Q: What does vdW-DF3-opt1 give for Hf2Pd intermetallic (I4/mcm) (remark: doubtful: it includes the strain energy of another functional's geometry)?
A: The ΔE_f is -0.46 eV/atom.

Task: estimate the LDA result for TaSe2H (R3m) (on the lattice of TaS2H).
Answer: frequency of the lowest Γ-point optical mode (negative values denote imaginary frequencies) 168.9 1/cm

Q: What does PET-MAD-S 1.6 (machine-learned potential) give for Ba2Bi3 intermetallic (C2/m)?
A: The atomic volume is 39.2 Å³/atom.
In the lab, Ba2Bi3 (Immm) shows a volume of 38.43 Å³/atom (293 K, diffraction).

Task: estimate the SCAN result for Pd3Si2 (P-3m1).
Answer: atomic volume 14.7 Å³/atom

Task: estimate the HSE06 result for TaAl4 intermetallic (R-3m).
Answer: calculated band gap 0.00 eV

Q: What does HSE06 give for MgNbRh2 intermetallic (P4/mmm)?
A: The calculated band gap is 0.00 eV.

Task: estimate the optB86b-vdW result for Mg3Mn2HgS6 (magnesium manganese mercury sulfide) (P3m1) (remark: not the ground state).
Answer: m_h* (harmonic average over directions) 0.623 mₑ and maximum spin magnetic moment on a single atom 4.311 Bohr magnetons

Task: estimate the mBJ result for InBNP (R3m).
Answer: electron effective mass m* 0.23 mₑ

Task: estimate the PBEsol result for V4ZnInN2 (P-6m2).
Answer: atomic volume 12.1 Å³/atom

Q: What does PBEsol give for NaZnSH (R-3m)?
A: The atomic volume is 16.3 Å³/atom.

Q: What does r²SCAN give for Ag2B2SSe3 (C2)?
A: The mean high-frequency relative permittivity is 7.920 and the isotropically averaged refractive index n(λ → ∞) is 2.814.

Q: What does LDA+U give for SrMn2F6 (strontium manganese fluoride) (P-31m)?
A: The total magnetic moment per atom is 1.11 μB/atom.

Task: estimate the PBEsol result for Ag3AsS2Te2 (C2) (remark: doubtful).
Answer: electron effective mass m* 0.33 mₑ

Task: estimate the N12 result for Ni2PdGe (nickel palladium germanide) (P4/mmm).
Answer: atomic volume 12.2 Å³/atom

Q: What does SG4 give for AcLaTl2Se3S (Pm)?
A: The atomic volume is 31.1 Å³/atom.

Task: estimate the PBEsol result for ordered Al0.2Ga0.8N (I4/m).
Answer: atomic volume 9.2 Å³/atom

Q: What does PET-MAD-S 1.6 (machine-learned potential) give for Cd8SeTe7 (P-42m)?
A: The G_VRH is 12.43 GPa, the Young's modulus (Voigt–Reuss–Hill average) is 33.68 GPa, the elastic stiffness constant C11 is 47.91 GPa, the elastic stiffness constant C12 is 33.95 GPa, the elastic stiffness constant C13 is 33.95 GPa and the elastic stiffness constant C33 is 48.74 GPa.

Task: estimate the PET-OMat-S (machine-learned potential) result for Mg2CuGaSe4 (magnesium copper gallium selenide) (I-42m) (+2.4% uniaxial deformation along [110]).
Answer: atomic volume 24.9 Å³/atom

Q: What does MS1 give for Ca2Ta2O7 (Fd-3m)?
A: The calculated lowest direct band-gap energy E_dir is 2.507 eV.

Task: estimate the PBEsol result for V2Mn3Al intermetallic (Cmmm) (uniaxially strained by +1.6% along [100], zero transverse strain) (remark: doubtful).
Answer: density of states within about 0.2 eV of the Fermi energy 0.622 states/eV per atom, spin polarization near E_F -74.57 %, maximum spin magnetic moment on a single atom 1.040 Bohr magnetons, strain energy 3.532 meV/atom and applied uniaxial stress (σ > 0 for tension) 5.903 GPa

Task: estimate the HISS+SOC result for BaAl2Si2 (barium aluminum silicide) (P-3m1).
Answer: calculated band gap 0.00 eV

Task: estimate the MN15-L result for FrOsF6 (francium osmium fluoride) (R-3m).
Answer: total magnetic moment per atom 0.38 μB/atom

Q: What does HSE06 give for Ti2ZrRh intermetallic (P4/mmm)?
A: The elastic-constant Debye temperature T_D is 349.3 K.

Task: estimate the rVV10 result for HfTi2S4Se2 (P-3m1).
Answer: atomic volume 21.7 Å³/atom